Simulation summary

* Rb2Er(SeO3)F3 [R3m]: DD-r2SCANH (remark: 4f levels left out) calculated band-gap energy 8.5 eV
* Rb7Na3Er4GeF24 [R3]: DFT-HSE06 (remark: 4f levels left out) calculated band-gap energy 6.6 eV
* ScTiN2 [R-3m]: DFT-r2SCAN spin polarization of the current (negative for minority spin) 0.00 %, smallest unscreened plasma frequency for any polarisation direction 5.56 eV, largest plasma energy ħω_p along any direction 5.72 eV, ρ × λ 9.9 10⁻¹⁶ Ω m², minimum ρλ over the transport axes 9.9 10⁻¹⁶ Ω m², highest ρλ among the transport axes 9.9 10⁻¹⁶ Ω m²
* Ra4Ba2Hf5TiO18 [Amm2]: DFT-r2SCAN calculated E_g^dir 3.64 eV
* AlO(OH) [P21/m]: DFT-r2SCAN volumetric mass density 3.18 g cm⁻³, cohesive energy (E_coh) 5.37 eV atom⁻¹ [lab value: AlO(OH) (orthorhombic): density 3.44 g/cm³]
* Mg2SiO4 [P-3m1]: Boltzmann equation in the hybrid HSE06 κ_C/(κ_P + κ_C) at 300 K (phonon BTE, HSE06) 6.00 %, anisotropy factor κ_lat(max)/κ_lat(min) at T = 300 K from the BTE with the HSE06 hybrid functional 2.52, smallest principal value of the HSE06 BTE lattice thermal conductivity tensor at 300 K 5.09 W/mK, average frequency-normalised phonon broadening at 300 K at the HSE06 level 1.6 %, orientation-averaged phonon thermal conductivity at 300 K calculated with the HSE06 hybrid functional 7.67 W/mK [lab value: Mg2SiO4 (forsterite, Pnma): thermal conductivity 3.3 W/(m K) (ceramic)]
* Mg4Cu3AgSb4 [I-4c2], (110) surface: r2SCAN+rVV10 surface energy γ 0.8 J/m^2
* Y2WO6 [Pbcn]: DFT-HSE06 net spin moment 0.0 μ_B/atom
* ZnBeTe2 [Pca21]: MPB, on r2SCAN with the gap of HSE06 smallest centre-to-centre separation of a waveguide pair at λ = 633 nm 599 nm
* Ba4SrO5 [I4/mmm], wavelength: 248, thickness: 2000, diameter: 80, bias: 5, gap: HSE06, bands: semilocal: HSE06, with r2SCAN's spin-orbit correction calculated absorber energy bandgap (E_g) in the photodiode 3.34 eV
* CeZr7O16 [I-4m2]: DFT-r2SCAN formation energy -3.7 eV atom⁻¹
* ZnIrSbS2 [Pca21]: r2SCAN+rVV10 G-modulus 68 GPa, Young's modulus (Y) 173 GPa
* rocksalt GaAs [Fm-3m]: DFT-r2SCAN V/N 19 Å3/atom [lab value: GaAs (F-43m): volume 22.59 Å³/atom (diffraction)]
* tetragonal TaO(PO4): DFT-r2SCAN r2SCAN-calculated ε_inf 3.72
* PtSe2 [R-3m]: HSE06+D3 calculated band-gap energy 0.3 eV [lab value: PtSe2 (1T, P-3m1): band gap 0.62 eV (film, bilayer, scanning tunneling spectroscopy)]
* HoScHg [Pnma]: DFT-r2SCAN V/N 25 Å3/atom
* NaZnBiSb [I4/mmm]: DFT-r2SCAN volumetric mass density 6.18 g cm⁻³, E_hull (compound itself excluded from the hull) 119 meV/atom, cohesive energy (E_coh) 2.04 eV atom⁻¹, DOS at the Fermi level 0.31 per eV per atom
* TaMnCo2 [Fm-3m]: DFT-r2SCAN largest atomic magnetic moment 3.56 μB, magnetic polarization J 1.33 T, Fermi-level spin polarization magnitude 81 %, ferromagnetic stabilization energy relative to the lowest competing magnetic order 115 meV per magnetic atom
* Co7NiSi16 [Fm-3m]: DFT-r2SCAN volumetric mass density 5.08 g cm⁻³, E_hull (compound itself excluded from the hull) -1 meV/atom, cohesive energy (E_coh) 5.10 eV atom⁻¹, DOS at the Fermi level 0.31 per eV per atom
* Rb2GaAlSn4 [P21], temperature: 900, bands: hse06, carriers: holes, doping: 19: phonons at Γ and the response to a field (r2SCAN) relative permittivity ε_r (static, AMSET input) 21.7, effective POP energy 6 meV
* Ga2AlN3 [Imm2]: DFT-HSE06 V/N 11 Å3/atom
* Hg2PoF5 [P41212]: r2SCAN, for the best-conducting or the mean polarisation ħω_p of the lowest plasmon (most conductive polarisation or polarisation average) 2.17 eV
* Sr2Sb2O5 [P21/m], temperature: 300: DFT-HSE06 HSE06 lattice thermal conductivity along the most conductive direction at 300 K 3.55 W/mK, average isotopically pure lattice thermal conductivity at 300 K (BTE, HSE06) 2.58 W/mK, four-phonon scattering fraction for heat-carrying phonons at 300 K (BTE, HSE06) 8.9 %, cutoff MFP giving half of the total lattice thermal conductivity at 300 K by the BTE with the HSE06 hybrid functional 29.4 nm, lattice thermal conductivity along the a axis at 300 K from the Boltzmann transport equation with HSE06 3.02 W/mK, κ_L along b at 300 K (BTE, HSE06) 3.55 W/mK
* LiTcGa2 [Fm-3m]: DFT-r2SCAN bulk modulus B 126 GPa